Calculated properties

| Crystal | Space group | Method | Result | experimental value |
|---|---|---|---|---|
| hexagonal MnAs | - | r2SCAN meta-GGA | Mn spin moment 3.73 μ_B; As spin moment 0.17 μ_B | ordered moment 3.3 μB (for Mn, 4 K, neutron diffraction), ordered moment 0.23 μB (NiAs type, for As, magnitude only, polarized neutron diffraction) |
| Pd2MnSn | Fm-3m | vdW-DF3-opt2 | Mn spin moment 3.88 μ_B | ordered moment 4.2 μB (for Mn) |
| Cu2MnAl Heusler alloy | Fm-3m | vdW-DF2 | Mn spin moment 3.43 μ_B | ordered moment 4 μB (Heusler, for Mn) |
| MnB4 | P2_1/c | revPBE | Mn spin moment 0.00 μ_B | - |